Calculated properties

Ir1 Nb6 Pt1 (Pm-3, No. 200) by SCAN+rVV10 -> formation enthalpy -0.59 eV atom⁻¹
Ge1 Se12 Si3 Sn4 (P1, No. 1) by r2SCAN+rVV10 -> atomic volume 27.3 A^3/atom
Co1 Ni2 Ru3 (Pmmm, No. 47) by optPBE-vdW -> atomic volume 12.5 A^3/atom
Al2 Gd1 Pt5 (I4/mmm, No. 139) by DFT (PBEsol) -> mass per unit volume 15.74 g cm⁻³, average nearest-neighbor distance 2.651 Å, lattice constant a 4.080 Å, lattice parameter c 15.04 Å, avg. NN distance at the Gd site (12 neighbors) 2.943 Å; vs measured: a = 4.093, c = 15.011 Å (polycrystal, Guinier powder X-ray diffraction)
AlO (I4/mmm) by DFT (r2SCAN) -> formation enthalpy -2.59 eV atom⁻¹
In3 N1 P1 Sb1 (Cm, No. 8) by DFT (PBEsol) -> DOS within ~0.4 eV of E_F 0.190 states/eV per atom, Γ-point frequency of the computational cell's topmost phonon branch 482.7 1/cm
Ge1 O7 Si1 Sn1 Zr1 (P1, No. 1) by hybrid DFT (HSE06) -> lowest ω_opt(Γ) (< 0 if imaginary) 62.21 1/cm
SrPtTeO6 (P312) by MACE-MPA-0 (machine-learned potential) -> bulk modulus K 94 GPa